First-principles data

| Crystal | Space group | System | Method | Remark | Calculated electronic band gap [eV] | experiment |
|---|---|---|---|---|---|---|
| Cd3 Tm1 | No. 221 | - | PBEsol | - | 0.00 | - |
| ordered NbAl₀.₅Ga₀.₅ | No. 119 | superlattice with 1/1 periodicity | revTPSS | - | 0.00 | - |
| wurtzite-derived Mg₂SbN₃ | - | - | HSE06 | - | 2.75 | - |
| Al1 B1 Mn1 | No. 12 | - | HSE12s | - | 0.81 | - |
| In2 O1 | - | sheet | HSE06 | - | 0.00 | - |
| Ca6 Ge1 O2 Si1 | No. 123 | superlattice with 2/2 periodicity | MS1 | - | 0.37 | Ca6 Ge1 O2 Si1 (alloy, Pnma): band gap = 0.84 eV (diffuse reflectance) |
| LiNbO3-type ZnTiO₃ | - | - | AM05 | - | 2.89 | ZnTiO3 (R-3): band gap = 3.1 eV |
| Ga4 La1 Pt4 Y1 | No. 99 | superlattice with 1/1 periodicity | AM05 | - | 0.00 | - |
| Ag1 Ga3 P2 Se2 | No. 115 | - | HSE06 | - | 1.62 | - |
| Na1 Po1 S2 | No. 141 | - | HSE06 | - | 0.00 | - |
| ZnGeP2 | R3m | - | BEEF-vdW | - | 0.00 | ZnGeP2 (chalcopyrite, I-42d): band gap = 2.2 eV (0 K, direct) |
| rock-salt HgTe | - | - | AM05 | - | 0.00 | HgTe (phase not stated): band gap = 0.0 eV (zero-gap material) |
| La2 Nb1 O8 Ta1 | No. 8 | superlattice with 1/1 periodicity | r²SCAN | - | 3.48 | - |
| Cd1 Co1 In1 Ni1 | No. 216 | - | LDA | not the ground state | 0.00 | - |
| Bi1 In1 Se1 Te1 | No. 156 | superlattice with 3/3 periodicity | HSE06 | doubtful: the gap is so narrow that the bands may be crossed or inverted | 0.14 | - |
| CrB-type ZrPt | - | - | HSE12s | - | 0.00 | band gap = 0 eV (a metal, no gap) |